| Crystal | Symmetry | System | Method | Volume per atom [Å³ per atom] | measured |
|---|---|---|---|---|---|
| TaAs | I41md | -0.8% biaxial strain in the (001) plane | PBEsol | 17.0 | - |
| MnCuAs | Pmm2 | - | PBE | 15.0 | - |
| CaPbTi<sub>2</sub>O<sub>6</sub> | P4/mmm | P = 8 GPa | LDA | 11.0 | - |
| ordered Ge<sub>0.3125</sub>Si<sub>0.6875</sub> | Pm | ε<sub>biax</sub> = +1% in the (001) plane | GFN1-xTB (tight binding) | 23.0 | - |
| Nb<sub>3</sub>Te<sub>4</sub> | P6<sub>3</sub>/m | - | PBE | 26.2 | volume 25.69 Å³/atom (diffraction) |
| tetradymite-type Sb2SeTe2 | R-3m | +0.8% biaxial strain in the (0001) plane | PBE+D3(BJ) | 29.9 | unstrained Sb2SeTe2 (R-3m): volume 30.32 Å³/atom (302 K, diffraction) |
| ordered Sn<sub>0.25</sub>Si<sub>0.75</sub>O<sub>2</sub> | Immm | ε<sub>biax</sub> = -1.5% in the (010) plane | r2SCAN+D3(BJ)-ATM | 8.6 | - |
| chalcopyrite CuGaSe<sub>2</sub> | I-42d | ε<sub>biax</sub> = +2.4% in the (001) plane | PBEsol | 22.1 | unstrained CuGaSe2 (I-42d): volume 21.76 Å³/atom (293 K, diffraction) |
| CeRhIn<sub>5</sub> | P4/mmm | ε<sub>biax</sub> = -2.4% in the (001) plane | PBE | 23.3 | - |
| SiSb | P6/mmm | - | PBEsol | 22.1 | - |
| CdI2-type NiO<sub>2</sub> | - | ε<sub>biax</sub> = -1% in the (0001) plane | PBE+D3(BJ) | 10.0 | - |
| PtCu2Ga2 | R3m | - | PBE | 14.6 | - |
| δ3-MoN | - | ε<sub>biax</sub> = -1% in the (0001) plane | LDA | 9.6 | unstrained MoN (P63mc): volume 10.01 Å³/atom (diffraction) |
| ZrTaN<sub>2</sub> | P-6m2 | uniaxially strained by -0.75% along [11-20] | PBE | 11.3 | - |
| ordered InP<sub>0.5</sub>As<sub>0.5</sub> | P-4m2 | - | revPBE+D3(BJ) | 26.5 | - |
| Ta<sub>3</sub>AlC<sub>2</sub> MAX phase | - | uniaxially strained by -2.25% along [0001] | PBEsol | 12.9 | unstrained Ta3AlC2 (P63/mmc): volume 13.18 Å³/atom (293 K, diffraction) |